rhombohedral Al$_2$Ga$_5$N$_7$ (space group R-3m, #166) / RPBE / theoretical bandgap: 1.1 eV
tetragonal Ni$_5$PdFeCo (space group P4/mmm, #123) / PW91 / theoretical bandgap: 0.0 eV
Bi$_2$SeTe$_2$, freestanding sheet / HSE06 / theoretical bandgap: 1.3 eV
rhombohedral ordered GaAs$_{0.5}$Sb$_{0.5}$ (space group R3m, #160), in the In$_2$AsSb lattice / PBEsol / theoretical bandgap: 0.0 eV [measured: unstrained GaAs0.5Sb0.5 (alloy, F-43m): band gap = 0.81 eV]
tetragonal ordered Zr$_{0.25}$Ti$_{0.75}$O$_2$ (space group P-4m2, #115), ε$_{biax}$ = -2.4% in the (110) plane / GW (G0W0 from PBEsol) / theoretical bandgap: 3.6 eV
orthorhombic Zr$_2$HfGeO$_8$ (space group Amm2, #38) / HSE06 / theoretical bandgap: 3.9 eV
tetragonal PbZnLa$_6$C$_2$ (space group P4/mmm, #123) / PBEsol / theoretical bandgap: 0.0 eV
orthorhombic BC$_2$P (space group P222$_1$, #17), -2.4% axial strain in the [100] direction / GLLB-SC / theoretical bandgap: 1.3 eV
cubic ScCuO$_2$ (space group Fm-3m, #225), under 8 GPa / HSEsol / theoretical bandgap: 3.9 eV [measured: ScCuO2 (phase not stated) at ambient pressure: optical gap = 3.3 eV]
ThCu2Ge2 (space group P4/nmm) / optB88-vdW / theoretical bandgap: 0.0 eV
monoclinic Sn$_2$MgO$_3$ (space group P2$_1$/m, #11), [010] axis strained by +2.4%, remaining dimensions unchanged / PBE+D3(BJ) / theoretical bandgap: 1.2 eV
rhombohedral ordered PbS$_{0.5}$Se$_{0.5}$ (space group R-3m, #166) / LDA / theoretical bandgap: 0.1 eV [measured: PbS0.5Se0.5 (alloy, Fm-3m): band gap = 0.33 eV (300 K)]
tetragonal AlLaO$_3$ (space group I4/mcm, #140) / PBE0@PBE / theoretical bandgap: 5.9 eV [measured: AlLaO3 (amorphous): band gap = 5.6 eV]
FeNbTe3 (space group P21/m), spins alternating (010) planes / vdW-DF-cx / theoretical bandgap: 0.0 eV
tetragonal Zn$_2$MnLa (space group P4/mmm, #123), -2.25% biaxial strain parallel to (001), zero out-of-plane strain / r2SCAN / theoretical bandgap: 0.0 eV
tetragonal SnF$_2$ (space group P4$_1$2$_1$2, #92), +2% biaxial strain parallel to (110), zero out-of-plane strain / PBEsol0 / theoretical bandgap: 4.9 eV